Calculated properties

With vdW-DF3-opt1, we obtain for the trigonal Sc₂O(11-20) surface in P-3m1 (8.0 Å film) an electronic density of states near the Fermi level (within about 0.2 eV) of 1.076 states/eV per atom. With PBEsol, we obtain for Alᵢ× in tetragonal AlRh₄La₂Ge₃ in P-4m2 (30-atom cell, from the pure elements) a defect formation energy of 1.76 eV. With r2SCAN, we obtain for triclinic ordered Al₀.₃₇₅Ga₀.₆₂₅P₀.₅As₀.₅ in P-1 a formation energy from the elements of -0.12 eV/atom. Calculations on the (101) surface of MgHf2Ir3 in P4/mmm (12.0 Å film) with r2SCAN+SOC (remark: doubtful: it includes the strain energy of another functional's geometry) yield a γ_surf of 2.43 J m⁻². With PBEsol, we obtain for hexagonal IrSc₆Sb₂ in P-62m a wavenumber of the lowest-lying optical phonon at the Brillouin zone centre (negative if imaginary) of 46.67 cm⁻¹. With r2SCAN, we obtain for tetragonal In₃Co₄Ru in P4/mmm a total magnetic moment per atom of 0.78 μB/atom. With PBEsol+D3(BJ), we obtain for the corundum-type diindium trisulfide(10-10) surface (3.8 Å film) a theoretical E_gap of 1.92 eV. In the lab, bulk In2S3 (β, I41/amd) shows a band gap of 2.0 eV. With r2SCAN+SOC, we obtain for Si_B in rhombohedral InCaB₂O₆ in R-3 (1 in 8) an energy of substitution of -1.79 eV. Calculations on monoclinic TaTi₂Si₄Ge₂ in C2 with HSE06 yield an electronic density of states near the Fermi level (within about 0.4 eV) of 0.246 states/eV per atom and an energy relative to the composition-weighted average of Ti₂TaGe₆ and Ti₂TaSi₆ in their C222 forms of 15.01 meV per atom. With HSE06+SOC, we obtain for Se substituting for Bi in Bi2Si3O9 in P63/m (1 in 4) a theoretical widest gap in the density of states around EF of 3.107 eV, a theoretical HOMO-LUMO gap of 1.356 eV, a total magnetic moment per cell of 0.982 μ_B, a largest atomic spin magnetic moment of 0.468 μ_B and a maximum on-site orbital magnetic moment (absolute value) of 0.403 μ_B. Calculations on monoclinic ordered HfS₀.₅Se₁.₅ in P2/m with HISS+SOC yield a theoretical E_gap of 1.35 eV. In the lab, HfS0.5Se1.5 (alloy, P-3m1) shows a band gap of 1.35 eV (300 K, optical absorption edge). With PBEsol, we obtain for Pd_Co in tetragonal Co₂CaBP in I4mm (1 in 10) an electronic density of states near the Fermi level (within about 0.4 eV) of 0.457 states/eV per atom. With HSE06, we obtain for Alᵢ× in rhombohedral Al₄CoIr₂ in R-3m (28-atom cell, from the pure elements) (remark: doubtful: it includes the strain energy of another functional's geometry) a defect formation energy of -0.61 eV. Calculations on the rhombohedral CuFeO₃(0001) surface in R-3 (13.6 Å film) with PET-OMat-S+D3(BJ) (machine-learned potential) (remark: not the ground state) yield a γ_surf of 1.06 J m⁻². With HSE06+D3(BJ), we obtain for monoclinic PtNbS₂Se₂ in Pm a theoretical E_gap of 0.00 eV. With PBEsol, we obtain for monoclinic AlNi₂P in P2₁/c an electronic density of states near the Fermi level (within about 0.4 eV) of 0.318 states/eV per atom. Calculations on hexagonal Ga₃MnCa₃Ge₂ in P-62m with r2SCAN yield an electronic density of states near the Fermi level (within about 0.2 eV) of 0.307 states/eV per atom, a spin polarization P close to the Fermi level of -33.77 % and a largest atomic spin magnetic moment of 3.978 μ_B. With r2SCAN, we obtain for the orthorhombic Sn₂La₅Ge(010) surface in Pbam (12.7 Å film) an electronic density of states near the Fermi level (within about 0.2 eV) of 0.858 states/eV per atom. With LDA, we obtain for W_Hf in trigonal ZrHfCTe in P-3m1 (1 in 8) an electronic density of states near the Fermi level (within about 0.4 eV) of 0.297 states/eV per atom. With PBEsol, we obtain for the monoclinic ZnRuO₄(001) surface in P2/c (7.5 Å film) (remark: doubtful: the gap is so narrow that the bands may be crossed or inverted) a theoretical smallest valence-to-conduction band gap at the same k-point of 0.091 eV. Calculations on orthorhombic ordered ZrS₀.₅Se₁.₅ in Pmn2₁ with rev-vdW-DF2 yield a theoretical E_gap of 0.47 eV. Calculations on tetragonal NbHf₂CN₂ in I4mm with PET-OMat-S (machine-learned potential) (remark: without LO-TO splitting) yield a top zone-centre optical mode of 580 cm⁻¹. Calculations on the orthorhombic ZnFrI₃(110) surface in Cmc2₁ (14.5 Å film) with PBEsol yield a γ_surf of 0.08 J m⁻². Calculations on the beta-niobium hemicarbide(10-10) surface (6.2 Å film) with r2SCAN+SOC yield a vacuum work function of 3.52 eV. With r2SCAN, we obtain for A15 Mo3Pt in Pm-3n an electronic density of states near the Fermi level (within about 0.4 eV) of 0.991 states/eV per atom. Calculations on Cd_Zn in rhombohedral ZnPdF₆ in R-3 (1 in 4) with HSE06 yield a theoretical widest gap in the density of states around EF of 3.663 eV and a theoretical HOMO-LUMO gap of 3.663 eV. Calculations on Lu_Sc in monoclinic AlScLa₂O₆ in P2₁/c (1 in 4) with r2SCAN yield a unit cell dimension a of 5.575 Å, a cell parameter along the b axis of 5.581 Å, a lattice constant c of 9.634 Å, an average nearest-neighbor distance at the 6-coordinate dopant site of 2.157 Å and a per-atom volume change ΔV/V0 of 1.479 %. Calculations on orthorhombic Al₅CrV₃ in Imm2 with vdW-DF2 (remark: doubtful: the cell isn't fully relaxed) yield an electronic density of states near the Fermi level (within about 0.4 eV) of 0.894 states/eV per atom, a spin polarization P close to the Fermi level of 9.57 %, a largest atomic spin magnetic moment of 1.148 μ_B and an energy relative to the composition-weighted average of V₄Al₅ and Cr₄Al₅ in their I4/mmm forms of 6.800 meV per atom. Calculations on Nb_W in hexagonal Pt₃W in P6₃/mmc (1 in 6) with HSE06 (remark: doubtful: it includes the strain energy of another functional's geometry) yield an energy of substitution of -2.24 eV. With PBEsol, we obtain for B5N4P in I-4 a polycrystalline shear wave velocity of 9.295 km/s and a Debye temperature (elastic) of 1593 K. Calculations on the tetragonal CoUP₂(100) surface in P4/nmm (3.6 Å film) with PBEsol yield an electronic density of states near the Fermi level (within about 0.2 eV) of 1.749 states/eV per atom, a spin polarization P close to the Fermi level of 67.35 % and a largest atomic spin magnetic moment of 1.570 μ_B. Calculations on monoclinic Pd₈V₃Ti in C2/m with HSE06 yield an electronic density of states near the Fermi level (within about 0.4 eV) of 0.602 states/eV per atom.